| formula | symmetry | system | functional | remark | result | measured |
|---|---|---|---|---|---|---|
| MgNi<sub>2</sub>P (magnesium nickel phosphide) | Pnma, orthorhombic | +1% [001] uniaxial strain | PET-MAD-S 1.6 (machine-learned potential) | - | energy relative to the unstrained cell 0.402 meV/atom; uniaxial stress, positive in tension 1.037 GPa | - |
| TiMoSSe<sub>3</sub> | P3m1, trigonal | - | r2SCAN+rVV10 | doubtful: it includes the strain energy of another functional's geometry | energy of formation -0.99 eV/atom | - |
| Al<sub>4</sub>Sb<sub>3</sub>As | P-43m, cubic | - | GGA-PBEsol | without LO-TO splitting | top optical phonon 349 cm-1 | - |
| Mo<sub>2</sub>TeS<sub>3</sub> | Cm, monoclinic | - | optB88-vdW | - | calculated band gap 0.62 eV | - |
| TaNb<sub>3</sub>AsP<sub>3</sub> | Pmm2, orthorhombic | +1.5% [100] uniaxial strain | GGA-PBEsol | - | volume 16.0 Å³/atom | - |
| BaSrTi<sub>2</sub>O<sub>6</sub> (BST50) | R3m, rhombohedral | +0.75% biaxial strain parallel to (0001) | PET-OMAD-S (machine-learned potential) | - | energy relative to the unstrained cell 1.360 meV/atom; mean in-plane stress, positive in tension 2.364 GPa | - |
| NbW<sub>2</sub>S<sub>5</sub>Se | - | two-dimensional structure, uniaxial strain of +3% parallel to the shortest primitive vector | GGA-PBE | - | lattice constant a 3.371 Å; lattice constant b 16.88 Å; mean distance to the nearest neighbour 2.435 Å; height between the outermost atoms 3.270 Å; shortest distance from S to its first shell of neighbours 2.401 Å; longest distance from S to its first shell of neighbours 2.475 Å | - |
| rutile germanium dioxide | - | -3% biaxial strain parallel to (001) | GGA-PBEsol | - | mean electronic relative permittivity 4.587; long-wavelength refractive index (mean over directions) 2.142 | unstrained GeO2 (P42/mnm): electronic permittivity = 4.1 (in the basal plane); unstrained GeO2 (tetragonal, rutile, P42/mnm): refractive index = 2.05 |